When the Sc-Mn-Ni compound Sc2MnNi3 (No. 65) is calculated with PBEsol, the density of states within about 0.2 eV of the Fermi level is 0.709 states/eV per atom, the spin polarisation near the Fermi level is -23.61 % and the largest spin moment on one atom is 3.385 μB.
We ran r2SCAN on Au8In2Sb (C2/m) and found that its volume is 20.0 Å³/atom.
We ran MACE-MPA-0 (machine-learned potential) on the Ta-Ni compound Ta5Ni (No. 123) and found that its bulk modulus is 204 GPa.
When SnAg2BaSe3Te (No. 1) (under biaxial strain of -2% in the (001) plane) is calculated with PBEsol, the volume is 27.8 Å³/atom.
We ran r2SCAN on the Ti-V-Ni compound Ti2VNi3 (No. 166) (uniaxial strain ε = +1% along [1-100]) and found that its lattice constant a is 4.858 Å, its lattice constant c is 11.47 Å, its density is 6.898 g/cm³, its mean distance to the nearest neighbour is 2.486 Å, its shortest distance from Ni to its first shell of neighbours is 2.368 Å and its longest distance from Ni to its first shell of neighbours is 2.429 Å.
We ran r2SCAN on Ga2Co2Ir2FeMn (No. 115) and found that its density of states within about 0.2 eV of the Fermi level is 0.323 states/eV per atom, its spin polarisation near the Fermi level is 14.84 % and its largest spin moment on one atom is 3.464 μB.
We ran PET-MAD-S 1.6+D3(BJ) (machine-learned potential) on TiW2S5Te (No. 8) (remark: without LO-TO splitting) and found that its highest zone-center phonon is 409 cm-1.
We ran RPA@r2SCAN on rhombohedral BaTiO3 (R3m) and found that its energy relative to the Amm2 structure is 0.060 meV/atom.
We ran PBEsol on the Au-Sn-Bi compound AuSn2Bi (No. 166) and found that its density of states within about 0.2 eV of the Fermi level is 0.492 states/eV per atom, its mean Fermi velocity is 8.896 10⁵ m/s and its energy relative to the P21/m structure is 85.57 meV/atom.
We ran r2SCAN on lithium cadmium gallium selenide (LiCd2GaSe4) (No. 121) and found that its electron effective mass is 0.17 m_e.
When strontium lanthanum indium oxide (SrLaInO4) (No. 107) is calculated with TPSS, the hole mass (harmonic mean over directions) is 0.754 m_e.
When AgAl (Cmmm) is calculated with PBEsol (remark: doubtful), the density of states within about 0.2 eV of the Fermi level is 0.343 states/eV per atom.
We ran r2SCAN on lanthanum lutetium antimonide (La5LuSb6) (No. 12) and found that its volume is 34.1 Å³/atom.
When the Zr-Ni-Al compound ZrNi2Al5 (No. 139) is calculated with EAM (force field) (remark: doubtful: it relaxed to a cell whose proportions differ from the given one's by over 8%), the volume is 16.0 Å³/atom.
When CsCl-type AlIr (under 16 GPa pressure) is calculated with revTPSS, the density of states within about 0.2 eV of the Fermi level is 0.224 states/eV per atom and the mean Fermi velocity is 5.004 10⁵ m/s.
When Mo2Rh3 (I4/mmm) is calculated with RPA@r2SCAN (remark: doubtful: it includes the strain energy of another functional's geometry), the formation energy is 0.07 eV/atom.
In the lab, Ti2N (P42/mnm) shows a formation enthalpy of -397.4 kJ/mol (handbook value quoted as experimental). We ran mBEEF on ε-Ti2N (P42/mnm) and found that its formation energy is -1.38 eV/atom.
Experimentally, MoN (hexagonal) has a density of 9.18 g/cm³ (theoretical density). We ran r2SCAN on molybdenum mononitride (No. 194) and found that its lattice constant a is 2.846 Å, its lattice constant c is 11.39 Å, its density is 9.141 g/cm³, its mean distance to the nearest neighbour is 2.156 Å, its shortest distance from Mo to its first shell of neighbours is 2.138 Å and its longest distance from Mo to its first shell of neighbours is 2.211 Å.
We ran LDA on Mg2ScMoO6 (C2/m) and found that its computed band gap is 0.00 eV.
When ordered Ta0.5Nb0.5N (No. 44) (under biaxial strain of -3% in the (001) plane, other dimensions fixed) is calculated with HSE06@PBE, the computed smallest direct gap is 1.337 eV.
We ran PET-OMAD-S (machine-learned potential) on Cu2HgSiSeS2Te (Cm) and found that its shear modulus (Hill average) is 23.07 GPa, its Young's modulus (Hill average) is 61.86 GPa, its Poisson's ratio (Hill average) is 0.341, its longitudinal speed of sound in a polycrystal is 3.981 km/s, its transverse speed of sound in a polycrystal is 1.956 km/s and its elastic Debye temperature is 234.9 K.
We ran PET-OMat-S (machine-learned potential) on PdAl2 (Fm-3m) and found that its bulk modulus is 108 GPa.
We ran rVV10 on TaTiSTe3 (No. 156) and found that its density of states within about 0.2 eV of the Fermi level is 0.689 states/eV per atom.
When Cd3BeSe2Te2 (No. 25) is calculated with r2SCAN (remark: doubtful: two programs disagree under PBEsol), the volume is 28.6 Å³/atom.